According to r2SCANh, hexagonal Rb₂MnF₆ (opposite spins on successive (0001) layers) has a computed smallest direct gap of 4.990 eV and a largest spin moment on one atom of 2.839 μB. At the r²SCAN level, Ge1 O4 Ti1 in Cm, #8 (remark: doubtful: two programs disagree under PBEsol) shows an electron effective mass of 4.45 electron masses. At the WC level, Ga in Im3̄m, #229 shows a computed band gap of 0.00 eV. In the lab, Ga (phase not stated) shows a band gap of 0 eV (a metal, no gap). According to HSE, N1 O2 Sr1 Ta1 in Ima2, #46 (-4.5% equibiaxial strain in (001), other strain components zero) has a computed smallest direct gap of 2.009 eV, an energy relative to the unstrained cell of 96.73 meV/atom and a mean in-plane stress, positive in tension of -28.88 GPa. Measurements on unstrained N1 O2 Sr1 Ta1 (alloy, I4/mcm) find a band gap of 2.2 eV. At the HSE level, Co6 Fe5 Pb1 in Immm, #71 (with the lattice vectors of Fe₅Co₆Ga) shows a density of states within about 0.4 eV of the Fermi level of 0.119 states/eV per atom, a spin polarisation near the Fermi level of 67.79 % and a largest spin moment on one atom of 3.288 μB. At the r2SCAN+D3(BJ) level, Ge1 Pd1 S4 in P2/m, #10 shows a mean distance from the S site to its 3 nearest neighbours of 2.386 Å. According to TM, In7P3As3Sb in Imm2 (remark: doubtful: the gap is so narrow that the bands may be crossed or inverted) has a computed smallest direct gap of 0.036 eV. At the r²SCAN level, ordered GaSe₀.₇₅S₀.₂₅ in P6₃mc, #186 (under uniaxial strain of +1.2% in the [11̄00] direction) shows a hole mass (harmonic mean over directions) of 0.353 m_e. According to MACE-MPA-0 (machine-learned potential), Al1 Pd9 Sn2 in P4/mmm, #123 has a lowest optical phonon at the zone centre (negative if imaginary) of 63.92 cm⁻¹. According to HSE, Ba1 Br6 La1 Na1 in P3, #143 (+1% (0001) biaxial strain) has a volume of 31.2 Å³ per atom. At the GGA-PBEsol level, As4 Be1 Ge1 Si1 Zn1 in P1, #1 shows a formation energy of -0.15 eV per atom. At the LDA level, C1 N3 Nb2 Zr2 in R3̄m, #166 shows a density of states within about 0.2 eV of the Fermi level of 0.357 states/eV per atom. According to PET-MAD-S 1.6 (machine-learned potential), Cs5 F4 H1 in C2/m, #12 has a bulk modulus of 21 GPa. At the r²SCAN level, Bi2 O1 S2 in P2₁/c, #14 shows a formation energy of -0.69 eV per atom. At the r²SCAN level, La6UO12 in R-3 (+0.5% biaxial strain in the (0001) plane) shows a hole mass (harmonic mean over directions) of 3.295 m_e, an energy relative to the unstrained cell of 0.602 meV/atom and a mean in-plane stress, positive in tension of 1.168 GPa. At the AM05+SOC level, Ir2Cu3Al3 in P3m1 (+1.5% biaxial strain in the (0001) plane, other dimensions held) shows a density of states within about 0.2 eV of the Fermi level of 0.333 states/eV per atom.